TiCl2 (space group Fmm2) by r2SCAN+rVV10 -> volume per atom 19.2 A^3/atom
Ge2ZrF8 (space group C2/m, #12), uniaxial strain ∥ [010]: +1% by r2SCAN+rVV10 (remark: doubtful) -> hole effective mass mh* harmonically averaged over directions 1.565 m_0
LiAuF2 (space group R-3m, #166) by DFT (PBEsol) -> volume per atom 11.7 A^3/atom
Cd3Zn4SSe6 (space group Cm, #8) by DFT (PBEsol) -> volume per atom 24.2 A^3/atom
hafnium germanate (HfGeO4) (space group Cmmm, #65) by r2SCAN meta-GGA -> volume per atom 10.9 A^3/atom [expt.: HfGeO4 (I41/a): volume = 10.34 Å³/atom (diffraction)]
LaZrPd6 (space group P4/mmm, #123), uniaxial strain ∥ [100]: +1.5% by AM05 -> DOS within ~0.2 eV of EF 0.191 states/eV per atom
SrAgCl6 (space group R-3m, #166) by SevenNet-0 (machine-learned potential) -> formation energy -1.02 eV/atom
Ta12RhAuSb2 (space group Pmm2), -0.8% biaxial strain in the (001) plane by r2SCAN meta-GGA -> DOS within ~0.4 eV of EF 0.754 states/eV per atom, strain-induced change in total energy 3.268 meV/atom, mean biaxial stress (tension positive) -3.735 GPa